Computed values

Formula  Symmetry  Case  measured  Theory  Remark  Calculated bandgap [eV]
Cd3ZnTe2Se2  Pm  -0.75% biaxial strain in the (001) plane  -  HSE06  -  1.38
lithium gold oxide LiAuO  #70  -  -  r2SCAN  -  0.94
gallium aluminum phosphide Ga2AlP3  #156  uniaxial [0001] strain of -2%  -  PBE0@PBE  -  2.71
tantalum niobium selenide TaNbSe8  #89  under biaxial strain of +2.4% in the (001) plane  -  SCAN  -  0.00
RbAu intermetallic  #221  under biaxial strain of +1.5% in the (001) plane  -  HSE06@PBE  -  0.51
wurtzite SiGe  #186  -  Si0.5Ge0.5 (alloy, amorphous): optical gap 1.43 eV (film, hydrogenated a-Si,Ge:H, about 50 at.% Ge, magnetron sputtered, Tauc plot)  GW (G0W0 from PBE)  -  0.88
AlB2Sb3  #187  -  -  LAK  -  0.00
barium strontium titanium oxide Ba2SrTi3O9  #38  -  -  revPBE  -  2.26
In2PI  P-6m2  at 4 GPa  -  HSE06  -  0.00
MgGeN2  #160  under biaxial strain of -0.8% in the (0001) plane  MgGeN2 (Pna21): band gap 4.28 eV (film, optical transmittance)  WC  doubtful: the gap is so narrow that the bands may be crossed or inverted  0.08
cadmium zinc sulfide CdZnS2  #115  uniaxial [110] strain of +2%  -  GLLB-SC  -  2.86
scandium barium niobium oxide ScBa2NbO6  #123  under biaxial strain of +3% in the (001) plane  -  B3LYP+D3(BJ)-ATM  -  2.09